kesterite Cu2GeTe4Zn, Sc replacing Cu (site 2 of 2), substituted fraction x = 1/8 by MACE-MPA-0 (machine-learned potential) -> energy of substitution -1.34 eV
HfInTi2 in P4/mmm, tetragonal, neutral Hf-on-In antisite defect, 32 atoms/cell by HSE06 -> near-Fermi-level density of states (DOS, window half-width ≈ 0.4 eV) 0.811 states/eV per atom
AgAu2InSb2 in P-4m2, tetragonal, Li replacing Ag, substituted fraction x = 1/4 by PBEsol -> near-Fermi-level density of states (DOS, window half-width ≈ 0.4 eV) 0.348 states/eV per atom
Ca2I6Pb in P-31m, trigonal, neutral I vacancy, 27 atoms/cell by DD-r2SCANH -> computed HOMO-LUMO energy gap ΔE_HL 2.325 eV, total magnetic moment per cell 1 μB, highest spin magnetic moment among all atomic sites 0.253 μB
NOV16 in Cmmm, orthorhombic by r2SCAN -> S-wave velocity of the polycrystalline material 3.265 km/s, θ_D^el 472.9 K
ordered Mg0.5Zn1.5SiO4 in Imm2, orthorhombic, Li replacing Mg, substituted fraction x = 1/4 by GAM -> computed maximum gap around the Fermi energy 2.859 eV, computed HOMO-LUMO energy gap ΔE_HL 0.000 eV
S10TaZr4 in C2/m, monoclinic, two-dimensional (2D) nanosheet, 2L by HSE06+D3(BJ) -> computed band-gap energy 0.00 eV
CoNi2B in Cmcm by PBEsol -> heat of formation -0.20 eV per atom
ordered In0.25Ga0.75Se0.5S0.5 in P-3m1, trigonal, neutral In vacancy, 48 atoms/cell by HSE06+D3(BJ) -> computed HOMO-LUMO energy gap ΔE_HL 0.000 eV
Co2Ta in Fd-3m, cubic by TM -> near-Fermi-level density of states (DOS, window half-width ≈ 0.4 eV) 1.337 states/eV per atom, spin polarization around the Fermi energy -15.21 %, highest spin magnetic moment among all atomic sites 0.352 μB
N2W in Fm-3m, cubic by PBEsol -> atomic volume 9.7 Å3/atom [experiment: N2W (R-3m): volume = 13.18 Å³/atom (diffraction)]
ordered Cd0.6Hg0.4Se in Cm, monoclinic, Ag replacing Cd (site 2 of 2), substituted fraction x = 1/9 by PBEsol -> energy of substitution 1.50 eV
HfOZr in P2/m, monoclinic by r2SCAN -> S-wave velocity of the polycrystalline material 3.303 km/s, θ_D^el 436.7 K
MgY2Sc in P4mm, (110) surface, 14.9 Å film by SCAN+rVV10 (remark: doubtful: it includes the strain energy of another functional's geometry) -> surface energy γ 1.13 J m-2
MgScAu4Al2 in R-3m, neutral Au vacancy (next to 4 Al, 6 Au, 1 Mg and 3 Sc), 32-atom cell by WC -> near-Fermi-level density of states (DOS, window half-width ≈ 0.4 eV) 0.377 states/eV per atom
O4SbSc in P21/c, monoclinic by PBEsol -> threshold energy for strong absorption (10 per micrometer) 3.760 eV, reflectivity at 589 nm 15.05 %, optical constant n at 589 nm 2.268, extinction coefficient k at 589 nm 0.000, optical constant n at 193 nm 2.102, extinction coefficient k at 193 nm 0.894